Simulation summary

| formula | space group | system | theory | remark | result | expt. |
|---|---|---|---|---|---|---|
| beta-trigermanium tetranitride | P6_3/m, No. 176 | neutral O_{i} defect, 28-atom cell | GGA-PBEsol | - | maximum host-atom displacement Δr_max 0.434 Å | - |
| rubidium fluoride | Fm-3m, No. 225 | (001) slab, 13.7 Å film | LAK | - | IP 6.13 eV | - |
| B2 TiZn | Pm-3m | (110) surface, 11.0 Å film | GGA-PBEsol | - | WF 4.32 eV | - |
| SiGe | P2_1, No. 4 | neutral Vac_{Ge} defect (site 1 of 8), 32-atom cell | r²SCAN | - | mean outward NN displacement Δr around the defect -0.229 Å; maximum host-atom displacement Δr_max 0.290 Å | - |
| titanium(IV) oxide | Pnma, No. 62 | (001) slab, 4.5 Å film | MACE-MPA-0 (machine-learned potential) | - | surface energy 0.86 J m⁻² | TiO2 (rutile, P42/mnm): mean surface energy = 2.2 J/m² (surface enthalpy) |
| MoNiSi (molybdenum nickel silicide) | F-43m, No. 216 | (110) slab, 5.9 Å film | GGA-PBE | - | total magnetic moment per atom 0.00 μ_B/atom | - |
| NbTaLiNaO6 | C2, No. 5 | - | HSEsol | doubtful: it includes the strain energy of another functional's geometry | mixing energy relative to Li2TaNbO6 and Na2TaNbO6 in the C2 structure -1.672 meV atom⁻¹ | - |
| 4H-carborundum | P6_3mc, No. 186 | (10-10) slab, 8.0 Å film, hydrogen-capped | GGA-PBEsol | doubtful: it includes the strain energy of another functional's geometry | surface formation energy with respect to the bulk and H2 molecules -0.020 J m⁻² | - |
| CdZnW2O8 (cadmium zinc tungsten oxide) | P2, No. 3 | vanadium replacing W (6-fold site), 1 in 4 | AM05 | doubtful: it includes the strain energy of another functional's geometry | substitutional energy 1.70 eV | - |
| Cs6OCl4 | R-3c, No. 167 | Te_{Cl} defect (8-fold site), 1 in 16 | MACE-MPA-0 (machine-learned potential) | - | substitutional energy 1.97 eV | - |
| TiCo2Al | P4/mmm | - | GGA-PBEsol | - | atomic volume 12.0 Å3/atom | - |
| 2H-aluminium nitride | - | (10-10) slab, 5.4 Å film | PBE+rVV10L | - | calculated E_g^dir 2.552 eV | bulk AlN (wurtzite, P63mc): band gap = 6.0 eV (300 K) |
| IrPtSi2 | P21/m | (010) surface, 3.5 Å film | PW91 | - | WF 4.77 eV | - |
| Al3P2As | Imm2, No. 44 | (010) slab, 17.6 Å film | TPSS | doubtful: it includes the strain energy of another functional's geometry | surface energy 0.92 J m⁻² | - |
| α-anhydrous cadmium sulfate | - | (100) slab, 9.8 Å film | GGA-PBEsol | - | surface energy 0.39 J m⁻² | - |
| intermetallic Ru2PtNi | Cm, No. 8 | (010) slab, 6.6 Å film | GGA-PBEsol | - | average distance from each atom to its closest neighbor 2.506 Å; distance between the top and bottom atomic planes of the slab 5.226 Å; minimum atomic pair distance r_min 2.434 Å | - |
| scandium orthoniobate | Pmn2_1, No. 31 | (100) slab, 6.8 Å film | GGA-PBEsol | - | calculated E_g^dir 2.481 eV | ScNbO4 (P2/c): optical gap = 4.8 eV (from a fit with excitons, not a Tauc plot, at room temperature, by diffuse reflectance, on a powder) |
| LiAgTa2Te6 | C2/m | - | GGA-PBEsol | - | atomic volume 24.7 Å3/atom | - |
| BaNiS2 | P4/nmm | (100) surface, 6.5 Å film | GGA-PBEsol | - | surface energy 0.74 J m⁻² | - |
| WMo3S8 (tungsten molybdenum sulfide) | Imm2, No. 44 | - | HSE06@PBE | - | calculated maximum gap around the Fermi energy 1.297 eV; calculated gap between the highest occupied and lowest unoccupied levels 1.297 eV | - |
| Sb4SSe2Te3 | Cm, No. 8 | 2D sheet, 3 layers | r2SCAN+rVV10 | doubtful | IP 4.20 eV | - |
| cubic GeTe | Fm-3m | (100) surface, 12.0 Å film | PBEsol+SOC | doubtful: the cells may differ in a second way, such as a distortion that only some of them made, so their differences needn't come from the stated change | E_vac − E_CBM 3.80 eV | GeTe (R3m): electron affinity = 4.2 eV (2e+20 carriers per cm³, from Al-Al2O3-GeTe junction, tunnelling) |
| intermetallic PtCoFe6 | R-3m, No. 166 | neutral Fe_{Pt} defect, 32-atom cell, from the pure elements | r²SCAN | doubtful: it includes the strain energy of another functional's geometry | energy of formation 0.37 eV | - |
| Ag4Zn2Si2S5O3 | P1 | - | r²SCAN | - | volumetric mass density 4.828 g cm⁻³; average distance from each atom to its closest neighbor 2.018 Å; cell length a 6.031 Å; unit-cell parameter b 6.168 Å; c 7.673 Å; mean O NN distance 1.620 Å | - |